Calculated properties

In the lab, O7Sr2Ta2 (Cmcm) shows a band gap of 4.6 eV. We ran HISS on O7Sr2Ta2 (C2/m, no. 12) and found that its calculated widest gap near the Fermi level is 6.990 eV and its calculated gap between filled and empty levels is 6.990 eV.